Computed values

## MgAl2B4 [Immm]
PBEsol results
density: 3.01 g/cm³
states at Fermi level: 0.12 per eV per atom

## Zr14OsSb [R-3m]
r2SCAN results
calculated band gap: 0.0 eV

## NiAl [P213]
r2SCAN results
magnetic moment: 0.0 μB/atom

## Ba3SrSn3Si [C2/m]
r2SCAN results
density: 5.01 g/cm³
energy above competing phases: 32 meV/atom
cohesive energy: 3.53 eV/atom
states at Fermi level: 0.27 per eV per atom

## InGaN2 [P3m1]
HSE06 results
formation energy: -0.2 eV/atom

## LiPtZnSb [F-43m]
r2SCAN results
volume: 16 Å³/atom

## LiLuCo2B8 [Amm2]
r2SCAN results
shear modulus: 175 GPa
Young's modulus: 411 GPa

## In5Sn3 [Cmcm]
r2SCAN results
magnetic moment: 0.0 μB/atom

## RbHSe [Pmc21]
r2SCAN+rVV10 results
change of the mean refractive index with pressure: 42.57 10⁻³ per GPa
largest stress-optic coefficient: 19.6 per TPa
largest acousto-optic figure of merit for longitudinal sound: 66.66 10⁻¹⁵ s³/kg
largest Brillouin figure n⁷p²/ρv: 925.2 10⁻⁹ m² s/kg

## KCu2Te2 [I4/mmm]
r2SCAN results
volume: 26 Å³/atom

## LiB3 [I-4m2]
r2SCAN results
density: 2.10 g/cm³
energy above competing phases: 143 meV/atom
cohesive energy: 5.17 eV/atom

## AuSiP [R3m]
r2SCAN+D4 results
volume: 20 Å³/atom

## PtZnGe [F-43m]
PBE results
volume: 18 Å³/atom

## β-Sb2O3
r2SCAN+rVV10 results
remark: without LO-TO splitting
highest zone-center phonon: 705 cm-1
experiment: highest zone-centre phonon 683.3 cm⁻¹ (powder, Raman)

## Sr8Al12O21Te2 [P1]
r2SCAN with independent particles and HSE06's gap results
electronic permittivity by independent particles: 3.48
spread of the onset of absorption between polarisations: 1.10 eV
limiting solar efficiency of a film 500 nm thick: 15.9 %
absorption coefficient at 589 nm: 0.00 per μm

## YMgAl [F-43m]
PBEsol results
volume: 26 Å³/atom

## AcAg [Pm-3m]
r2SCAN results
resistivity at 300 K: 18 μΩ cm

## BaCa3Hg4 [P4/mmm]
r2SCAN results
resistivity at 300 K of a square wire 8 nm wide in r2SCAN: 25.4 μΩ cm

## SrGa2As2O7 [R32]
r2SCAN results
volume: 16 Å³/atom

## ScHfOs2 [Fm-3m]
r2SCAN results
magnetic moment: 0.0 μB/atom

## ScZrPCl2 [P3m1]
r2SCAN+rVV10 results
formation energy: -2.0 eV/atom

## InTeI [R3m]
r2SCAN+rVV10 results
volume: 39 Å³/atom
experiment: InTeI (P21/c): volume 38.96 Å³/atom (diffraction)

## In2Sn17 [P1]
r2SCAN results
electronic permittivity: 20.55

## Ti6PtTe [Pm-3]
r2SCAN results
density: 7.63 g/cm³
energy above competing phases: 15 meV/atom
cohesive energy: 5.05 eV/atom
states at Fermi level: 0.67 per eV per atom

## Ca2Pt2Si [C2/c], wavelength: 633, thickness: 10
PBEsol results
mean absorption of a small sphere in water from 400 to 700 nm: 20.9 μm² per μm³
mean absorption of a small sphere in water from 700 to 1350 nm: 5.1 μm² per μm³
mean ε2 of the transitions between bands from 800 to 2500 nm: 22.1

## CsAg2PS4 [C2]
PBEsol results
change of the mean refractive index with pressure: 122.15 10⁻³ per GPa
largest Brillouin figure n⁷p²/ρv: 2074.8 10⁻⁹ m² s/kg

## tetragonal scheelite BiVO4
the Bethe-Salpeter equation (on r2SCAN's bands) results
binding energy of the lowest singlet exciton by the Bethe-Salpeter equation: 0.315 eV
height of the first bright exciton above the lowest singlet: 0.000 meV
total oscillator strength of the first bright exciton: 4.30 per nm³
height of the lowest singlet exciton above the lowest triplet: 54.6 meV

## Ba2Se3S [Fmm2]
r2SCAN+rVV10 results
energy above competing phases: 29 meV/atom

## SbOF3 [P-1]
rev-vdW-DF2 results
formation energy: -2.0 eV/atom

## LiCrSe2 [I41/amd]
r2SCAN results
density: 4.85 g/cm³
energy above competing phases: 138 meV/atom
cohesive energy: 3.51 eV/atom
states at Fermi level: 0.10 per eV per atom

## Sc2Ru2Rh4C [I4/mmm]
r2SCAN+rVV10 results
formation energy: -0.5 eV/atom

## Pb2BiI [R-3m]
r2SCAN+rVV10 results
formation energy: -0.3 eV/atom